Calculated properties

SiH4 (C2/c, no. 15), pressurized to 4 GPa / vdW-DF3-opt1 / computed band gap: 4.15 eV
Sr4Ir4Ga2SiGe (I4mm), +2.4% uniaxial strain along [100] / r²SCAN / computed band gap: 0.00 eV
Fe6Mg2SnPb3 (Imm2, no. 44), pressurized to 9 GPa / GGA-PBEsol / computed band gap: 0.00 eV
Pt3BiSb2 (Cmcm, no. 63) / HSE / computed band gap: 0.00 eV
ordered In0.5Al0.5P (P-4m2, no. 115), +3% strain applied along the [001] axis / GGA-PBEsol / computed band gap: 1.38 eV; vs expt.: In0.5Al0.5P (alloy, F-43m): smallest direct gap 2.69 eV (film, 5 K)
N (P6_3/mmc, no. 194) / LDA / computed band gap: 6.04 eV; vs expt.: N2 (Pa-3): optical gap 8.5 eV (film, 6 K, VUV absorption)
LiAg2MoO3F3 (R3, no. 146) / HSE12 / computed band gap: 4.15 eV
Pt3Cu4 (R3m, no. 160), (0001) in-plane biaxial strain of +2%, no out-of-plane cell relaxation / HSE / computed band gap: 0.00 eV